A (0001)-oriented surface of Hf6ON2 in P-31m, No. 162 was studied in r²SCAN, where its work function Φ equals 4.44 eV.
CsPbLaF6 in Imm2, No. 44 was studied in r²SCAN, where its ε_elec from r2SCAN equals 2.61.
tetradymite-type Sb2Te2Se was studied in optB88-vdW, where its density ρ equals 6.05 g/cm^3, its energy above the convex hull of competing phases equals -11 meV atom⁻¹ and its total DOS at the Fermi energy equals 0.00 per eV per atom.
Experiment gives BN (F-43m) a formation enthalpy of -266.9 kJ/mol (powder, 298.15 K, fluorine bomb calorimetry). zinc-blende BN was studied in HSE06, where its heat of formation equals -1.29 eV/atom.